HgIn (space group R-3m), -1.5% biaxial strain in the (0001) plane
functional: GGA-PBE
remark: doubtful
E_strained − E_unstrained: 1.260 meV/atom

Na3PAs2Cl2 (space group Fmm2)
functional: PET-OMAD-S (machine-learned potential)
remark: without LO-TO splitting
top zone-centre optical mode: 469 cm-1

TlGaSSe (space group P3m1)
functional: PBE+D3(BJ)
theoretical band gap: 0.15 eV

AlB2 (space group P6/mmm), +2.25% biaxial strain in the (10-10) plane
functional: DFT-LDA
mean atomic volume: 8.6 Å³ per atom

In3GaAsSb3 (space group Pmm2), +1.8% shear strain between [100] and [010]
functional: PW91
E_strained − E_unstrained: 0.484 meV/atom
shear stress: 0.262 GPa

AgRu3Si2 (space group P6/mmm)
functional: PW91
magnetic moment: 0.35 μB/atom

SrAgOF (space group P4/nmm)
functional: SevenNet-0 (machine-learned potential)
remark: without LO-TO splitting
top zone-centre optical mode: 365 cm-1

BaSrZr2O6 (space group Amm2), +1.6% biaxial strain in the (100) plane
functional: GGA-PBE
hole effective mass m_h* harmonically averaged over directions: 1.458 m₀
E_strained − E_unstrained: 6.278 meV/atom
average of the two in-plane principal stresses (tension taken as positive): 4.203 GPa

Mg2SSe (space group F-43m)
functional: PW91
E − E(P-4m2 ordering): 2.312 meV/atom

PbCd2S3 (space group P1)
functional: GGA-PBE
remark: doubtful: the cells may differ in a second way, such as a distortion that only some of them made, so their differences needn't come from the stated change
E − E(Imm2 ordering): 10.15 meV/atom

InAlS3 (space group R-3c)
functional: DFT-LDA
mean atomic volume: 18.8 Å³ per atom

GeSiC2 (space group R3m)
functional: optB88-vdW
enthalpy of formation: 0.08 eV/atom

argutite (GeO2), +1.6% uniaxial strain along [100], other dimensions held
functional: GGA-PBEsol
remark: without LO-TO splitting
top zone-centre optical mode: 797 cm-1
experiment: unstrained GeO2 (rutile-type, P42/mnm): highest zone-centre phonon = 873 cm⁻¹ (300 K, micro-Raman spectroscopy)

spinel ZnCr2S4 (space group Fd-3m), spins ferromagnetic
functional: PBE+U
theoretical band gap: 1.04 eV

HfSiO4 (space group I4_1md)
functional: GGA-PBE
hole effective mass m_h* harmonically averaged over directions: 1.827 m₀

SnSiO4 (space group C222_1)
functional: DFT-LDA
electron effective mass: 0.48 m₀